{"compound": "B11 TiAg", "space_group": "P4/nmm", "experimental value": "TiAg (P4/mmm): volume 17.17 Å³/atom (diffraction)", "method": "revPBE+D3", "V/N [Å^3/atom]": 16}
{"compound": "rocksalt strontium oxide", "space_group": "Fm3̄m", "experimental value": "bulk modulus 91 GPa (halite, 298 K, isothermal)", "method": "PET-MAD, Reuss's bound at 300 K, on a structure that the potential relaxed and DFT didn't", "bulk modulus K [GPa]": 88}
{"compound": "rhombohedral titanium trifluoride", "method": "rev-vdW-DF2", "net magnetic moment μ [μB per atom]": 0.2}
{"compound": "rutile GeO2", "space_group": "P42/mnm", "experimental value": "formation enthalpy -580.1 kJ/mol (298.15 K)", "method": "BEEF-vdW", "ΔE_f [eV per atom]": -1.6}
{"compound": "Tl₂Hg₃Se₄", "space_group": "C2/c", "experimental value": "optical gap 1.57 eV (at an unstated temperature)", "method": "HSE06+D3", "calculated E_g^dir [eV]": 1.73}
{"compound": "delafossite copper gallium oxide", "space_group": "R3̄m", "method": "revTPSS", "ΔE_f [eV per atom]": -1.3}
{"compound": "Ni₂TiAl", "space_group": "Fm3̄m", "method": "DFT-HSE06", "ΔE_f [eV per atom]": -0.6}
{"compound": "orthorhombic potassium cyanide", "space_group": "Pmmn", "method": "r²SCANh", "orientation-averaged shear modulus G [GPa]": 6.17, "isotropic Young's modulus [GPa]": 16.6, "Poisson's ratio of a randomly oriented polycrystal": 0.343}
{"compound": "nantokite (copper(I) chloride)", "system": "on the r2SCAN structure", "experimental value": "volume 19.90 Å³/atom (diffraction)", "method": "AFQMC", "remark": "in a supercell of 8 atoms, carried to the infinite crystal by the RPA", "V/N [Å^3/atom]": 20}
{"compound": "wurtzite InN", "space_group": "P63mc", "experimental value": "volume 15.39 Å³/atom (diffraction)", "method": "DFT-r2SCAN", "V/N [Å^3/atom]": 16}
{"compound": "L12 LaPd₃", "space_group": "Pm3̄m", "experimental value": "volume 18.89 Å³/atom (diffraction)", "method": "r²SCAN+D3", "V/N [Å^3/atom]": 18}
{"compound": "rock-salt CrN", "space_group": "Fm-3m", "experimental value": "formation enthalpy -123.5 kJ/mol (fcc, 298 K)", "method": "DFT-r2SCAN", "ΔE_f [eV per atom]": -0.9}
{"compound": "AlB2-type magnesium diboride", "space_group": "P6/mmm", "experimental value": "bulk modulus 151 GPa", "method": "optB86b-vdW", "bulk modulus K [GPa]": 149}
{"compound": "hexagonal ReB2", "space_group": "P63/mmc", "experimental value": "Debye temperature 738 K (polycrystal, 300 K, from elastic constants, resonant ultrasound spectroscopy)", "method": "revPBE+D3", "longitudinal wave velocity v_l [km/s]": 7.63, "S-wave velocity V_S [km/s]": 4.77, "Debye temperature [K]": 751}
{"compound": "LiSrBO₃", "space_group": "P2₁/c", "experimental value": "a = 6.476, b = 6.684 Å (diffraction, on the paper's own axes)", "method": "RPBE", "length of lattice vector a [angstrom]": 6.819, "b lattice parameter [angstrom]": 6.743, "c [angstrom]": 8.025, "β [deg]": 124.43}
{"compound": "α-tellurium dioxide", "space_group": "P4₁2₁2", "experimental value": "formation enthalpy -77.75 kcal/mol, or -1.124 eV/atom (298 K)", "method": "DFT-PBEsol", "ΔE_f [eV per atom]": -1.1}
{"compound": "rock-salt LiCl", "space_group": "Fm-3m", "experimental value": "longitudinal speed of sound 5.26 km/s (NaCl structure, polycrystal, derived from elastic constants and density, VRH average), transverse speed of sound 3.058 km/s (298 K), Debye temperature 422 K", "method": "r²SCAN+D3", "longitudinal wave velocity v_l [km/s]": 5.79, "S-wave velocity V_S [km/s]": 3.49, "Debye temperature [K]": 454}
{"compound": "Zn₃In₂S₆", "space_group": "P3m1", "experimental value": "band gap 2.8 eV (optical absorption)", "method": "B3LYP", "calculated E_g [eV]": 0.7}
{"compound": "EuCdGeS4", "space_group": "Ama2", "method": "revPBE", "length of lattice vector a [angstrom]": 10.506, "b lattice parameter [angstrom]": 10.417, "c [angstrom]": 6.559}
{"compound": "Ba6SbB3S12", "space_group": "P21/c", "experimental value": "volume 25.59 Å³/atom (293 K, diffraction)", "method": "r²SCAN-L", "V/N [Å^3/atom]": 26}
{"compound": "Sc3CrO6", "space_group": "R-3", "method": "r²SCANh", "calculated E_g [eV]": 4.4}
{"compound": "Nb₃Ir", "space_group": "Pm3̄n", "experimental value": "Debye temperature 409 K (A15)", "method": "DFT-HSE06", "Debye temperature [K]": 422}
{"compound": "Tl2Te", "space_group": "C2/c", "method": "rev-vdW-DF2", "length of lattice vector a [angstrom]": 15.913, "b lattice parameter [angstrom]": 9.050, "c [angstrom]": 31.492, "β [deg]": 100.35}
{"compound": "rutile titanium dioxide", "space_group": "P4₂/mnm", "experimental value": "volume 10.40 Å³/atom (diffraction)", "method": "DFT-PBE", "V/N [Å^3/atom]": 11}
{"compound": "HfPtSn", "space_group": "F4̄3m", "experimental value": "a = 6.31 Å (diffraction)", "method": "LAK", "length of lattice vector a [angstrom]": 6.410}
{"compound": "PbCrO4", "space_group": "P21/c", "experimental value": "bulk modulus 57 GPa (powder, 295 K, X-ray diffraction in a diamond cell)", "method": "AM05, Reuss's bound, as under hydrostatic pressure", "bulk modulus K [GPa]": 30}
{"compound": "α-Cs3Sb2Cl9", "space_group": "P321", "method": "SCAN", "ΔE_f [eV per atom]": -1.6}
{"compound": "B1 magnesium sulfide", "experimental value": "highest zone-centre phonon 240 cm⁻¹ (infrared spectroscopy)", "method": "DFT-HSE06", "remark": "without LO-TO splitting", "top zone-centre optical mode [cm^-1]": 233}
{"compound": "RhSb3", "space_group": "Im-3", "method": "revPBE", "calculated E_g [eV]": 0.0}
{"compound": "K3Cu3Th2S7", "space_group": "Cmcm", "experimental value": "optical gap 2.49 eV (at an unstated temperature, by optical spectroscopy)", "method": "HSE06+D3", "calculated E_g [eV]": 2.4}
{"compound": "orthorhombic yttrium barium copper oxide", "experimental value": "formation enthalpy -2660 kJ/mol (solution calorimetry)", "method": "B3LYP", "ΔE_f [eV per atom]": -2.0}
{"compound": "α-CoI2", "space_group": "P-3m1", "method": "DFT-PBE", "remark": "in its own antiferromagnetic order", "net magnetic moment μ [μB per atom]": 0.0}